Formula & Space group & System & Theory & Calculated band gap [eV] & experiment \\
\hline
Cd3Zn2Te5 & R3m & -1.5% uniaxial strain along [11-20] & HSEsol & 1.55 & Zn0.40Cd0.60Te (alloy, F-43m): band gap = 1.84 eV (film, 4.5 K, exciton photoluminescence plus binding energy) \\
hexagonal SnAuBa & P63/mmc & - & HSE06 hybrid DFT & 0.00 & - \\
hexagonal HfLuN & P-6m2 & - & DFT-LDA & 0.00 & - \\
tetragonal AlZn2KS4 & I-42m & - & DSH & 3.62 & - \\
AgAuBr2Cl2 & P-1 & -4.5% biaxial strain in the (001) plane & r2SCAN+D3(BJ) & 0.50 & - \\
monoclinic ordered MgS0.5Se0.25Te0.25 & Pm & - & HISS & 3.29 & - \\
tetragonal Co2Sr3O6 & I4/mmm & - & BEEF-vdW & 0.00 & - \\
rhombohedral ordered Mg0.5Zn0.5Se & R3m & (0001)-plane biaxial strain: -2.4% & HSE06 hybrid DFT & 2.81 & - \\
trigonal GeBi4Te7 & P-3m1 & uniaxially strained by -2.4% along [11-20] & GLLB-SC & 1.04 & unstrained GeBi4Te7 (P-3m1): band gap = 0.21 eV (electrical resistivity) \\
monoclinic ordered Zr0.5Ti0.5Si & P21/m & - & HISS & 0.00 & - \\
hexagonal Cd2Mg3Sr & P6/mmm & - & HSE12 & 0.00 & - \\
tetragonal ordered BiOCl0.5I0.5 & P4mm & - & HSE06 hybrid DFT & 2.29 & BiOCl0.5I0.5 (alloy, P4/nmm): band gap = 1.86 eV (optical absorption edge) \\
orthorhombic Ta2ZrC3 & Immm & - & TM & 0.00 & - \\
tetragonal SnGa2ZnAs4 & I-42m & - & r2SCAN0 & 1.77 & - \\
orthorhombic ordered Mo1.5W0.5N & Pmm2 & uniaxially strained by +1% along [001] & HSE06 hybrid DFT & 0.00 & - \\
HfRu2As2 & I4/mmm & - & DFT-LDA & 0.00 & - \\
Ca4O4BrCl3 & Cm & - & HSE06+D3(BJ) & 5.22 & - \\
Sn2Bi2Te2S3 & Cm & - & HSE06 hybrid DFT & 0.67 & - \\
Ni2GaSb & P-6m2 & on the lattice of Ni2SnSb & BLYP & 0.00 & - \\
monoclinic CrSc2CuO6 & C2/m & - & r2SCAN meta-GGA & 0.00 & - \\
CaMnSi2O6 & R-3 & -3% uniaxial strain along [11-20], other dimensions held & DFT-LDA & 0.90 & - \\
tetragonal ordered Cd0.75Zn0.25Te & P-4m2 & - & DFT (PBEsol) & 0.72 & - \\
tetragonal Ni4Fe & I4/m & - & DFT-LDA & 0.00 & - \\
tetragonal MnPdLaGe2 & I-4m2 & - & PBEsol+DMFT & 0.00 & - \\
triclinic trizinc divanadate & P-1 & - & GW (G₀W₀@HSE06) & 5.21 & Zn3V2O8 (Cmce): band gap = 2.96 eV (powder, UV-vis absorption edge with integrating sphere) \\
tetragonal IrCeSi3 & I4mm & - & PBEsol+U+SOC & 0.00 & band gap = 0 eV (a metal, no gap) \\
Nb5Ga & P2/m & -1.5% uniaxial strain along [100] & HSE06 hybrid DFT & 0.00 & - \\
CdMgSSe & P-4m2 & - & evGW0@r2SCAN & 3.22 & - \\
fcc Ca & Fm-3m & - & HSE06 hybrid DFT & 0.00 & band gap = 0 eV (fcc, a metal, no gap) \\
monoclinic Au5Ir2 & C2/m & - & DFT (PBEsol) & 0.00 & - \\
orthorhombic magnesium ditantalate & Amm2 & - & HISS & 6.39 & MgTa2O6 (P42/mnm): band gap = 4.28 eV (absorption edge in optical transmission) \\
2H-carborundum & P63mc & sheared by +4.5% between the [1-100] and [0001] axes & AK13 & 3.27 & unstrained SiC (2H, P63mc): band gap = 3.2 eV \\